Computed values

Task: estimate the r²SCAN result for CsLuAu2Sb2 in P-3m1.
Answer: volume 30.1 Å³/atom

Task: estimate the r²SCAN result for Mg3BeTe4 in I-42m.
Answer: volume 30.7 Å³/atom

Task: estimate the r²SCAN result for Tm3Ni6Si2 in Im-3m.
Answer: volume 14.6 Å³/atom

Q: What does r2SCAN+rVV10 give for ordered Mg0.125Cd0.875Te in F-43m?
A: The volume is 34.4 Å³/atom.

Task: estimate the r²SCAN result for Gd25Rh53 in P-6m2.
Answer: volume 17.7 Å³/atom

Q: What does HSE06 give for ZnMoSi2N4Cl2 in Pc?
A: The volume is 17.1 Å³/atom.

Task: estimate the PBE0 result for Ba23Sr6ZnO30 in P1.
Answer: volume 20.2 Å³/atom

As measured, Cs6AlSb3 (P21/m) has a volume of 44.02 Å³/atom (diffraction).
Task: estimate the r2SCAN+rVV10 result for Cs6AlSb3 in P21/m.
Answer: volume 43.5 Å³/atom

Task: estimate the r²SCAN result for Sn5Te6 in R-3m.
Answer: volume 32.7 Å³/atom

Q: What does r²SCAN give for inverse spinel magnesium indium oxide in Imma?
A: The volume is 12.5 Å³/atom.

Task: estimate the r2SCAN+D4 result for bayerite (aluminium hydroxide).
Answer: volume 7.2 Å³/atom

Q: What does rev-vdW-DF2 give for As2S9 in I213?
A: The volume is 89.6 Å³/atom.